Calculated properties

Cr2GeC (space group R-3m), neutral Ge vacancy (V_Ge), Ge-rich limit; r2SCAN; E_form 1.2 eV
Mn3GeAs2 (space group P6_3/mmc); r2SCAN; net magnetic moment μ 1.7 Bohr magnetons per atom
NiCu7Al6 (space group R-3m), neutral Cu vacancy (V_Cu), Cu-rich limit; r2SCAN; E_form 0.1 eV
GdNi4Si (space group Cmmm); PBEsol (remark: the magnetic order is undecided); largest atomic magnetic moment 6.90 Bohr magnetons; magnetic polarization J 0.00 T; spin polarization ratio at the Fermi energy (absolute value) 0.00 %; ferromagnetic stabilization energy relative to the lowest competing magnetic order -2 meV per magnetic atom; vs experiment: saturation moment per atom = 1.2 μB (powder, 5 K, magnetisation in 50 kOe)
kagome FeSn, (0001) surface; r2SCAN; surface formation energy 1.0 J m-2
Li3CuGa4S8 (space group P-4); r2SCAN; net magnetic moment μ 0.0 Bohr magnetons per atom
MgBe2(PO4)2 (space group P-3); PBE0; heat of formation -2.7 eV per atom
Ge3Mo2O12 (space group P2_1/c), (100) surface; HSE06, as a correction to r2SCAN+rVV10; IP (HSE06) 8.85 eV; depth of the HSE06 conduction band minimum below the vacuum level 6.44 eV
BeSi4O9 (space group P4_2); r2SCAN; crystallographic density D_x 2.51 g/cm³; energy relative to the most stable decomposition products 111 meV atom⁻¹; cohesion energy 6.34 eV per atom
ScTe (space group P4/nmm); r2SCAN+rVV10; heat of formation -1.3 eV per atom
GdAg16Cd7InSn7Te16Se16 (space group Cmm2); r2SCAN+rVV10; calculated band-gap energy 0.1 eV
RbCuZnTe2 (space group I-4m2), (102) surface; HSE06, as a correction to r2SCAN+rVV10 (remark: about 2.6 eV less on a face of like energy; the crystal distorts in a learned potential); IP (HSE06) 4.69 eV; HSE06 electron affinity of the most stable surface 2.76 eV
Cu5ZnRuV6O23 (space group P21); r2SCAN+U+rVV10; atomic volume 12 Å³ per atom
ZnTcO3F3 (space group Pmn2_1); r2SCAN+rVV10; atomic volume 14 Å³ per atom
Zn15PdTe15 (space group Pmn2_1); r2SCANh; calculated SOC-corrected band gap 1.57 eV; crystallographic density D_x 5.74 g/cm³; energy relative to the most stable decomposition products 36 meV atom⁻¹
YHfTi2Ta3N10 (space group Amm2); r2SCAN; calculated band-gap energy 1.2 eV
orthorhombic BaCu2Se2; HSE06+D3; heat of formation -1.1 eV per atom
Ho2Te4O11 (space group C2/c); r2SCAN (remark: 4f moments left out); net magnetic moment μ 0.0 Bohr magnetons per atom
Na15LiRh8F48 (space group P3); r2SCAN (remark: the magnetic order is undecided); net magnetic moment μ 0.0 Bohr magnetons per atom
TiTaN3 (space group Cmcm), (021) surface; PBEsol; work function 3.9 eV
La2MgZrO6 (space group P21/c), (010) surface, against: GaAs; band alignment (HSE06, as a correction to r2SCAN); HSE06 conduction band offset relative to GaAs 2.93 eV; HSE06 hole injection barrier from GaAs 1.70 eV; lower of the electron and hole barriers from GaAs (HSE06, most stable facet) 1.70 eV
malanite (CuPt2S4); r2SCAN; atomic volume 18 Å³ per atom
PbWTe3 (space group P-1); LDA; atomic volume 28 Å³ per atom
Mn4Sb2O9 (space group P-3c1); r2SCAN+U; heat of formation -1.9 eV per atom